DFT results

## Na$_3$CrO$_4$ in No. 111
DFT (r2SCAN) results
remark: the magnetic order is undecided
max. atomic moment: 0.77 μ_B
net magnetization: 0.10 T
energy of the lowest non-ferromagnetic order relative to the ferromagnetic state: -4 meV per magnetic atom

## GeTa$_4$Mo$_4$Se$_{15}$ in No. 8
DFT (r2SCAN) results
max. atomic moment: 0.33 μ_B
net magnetization: 0.00 T
Fermi-level spin polarization magnitude: 50 %

## cobalt disulfide (CoS$_2$) in No. 58
r2SCAN+rVV10 results
remark: the magnetic order is undecided
max. atomic moment: 1.09 μ_B
net magnetization: 0.00 T
Fermi-level spin polarization magnitude: 0.00 %
lab value: CoS2 (pyrite, Pa-3): ordered moment = 0.9 μB (for Co, 2 K), saturation moment per atom = 0.27 μB (given as unpaired electrons per Co, saturation magnetization)

## Ba$_6$SrCuSn$_8$O$_{24}$ in No. 63
r2SCANh results
remark: the magnetic order is undecided
max. atomic moment: 0.68 μ_B
net magnetization: 0.02 T
energy of the lowest non-ferromagnetic order relative to the ferromagnetic state: 0.0 meV per magnetic atom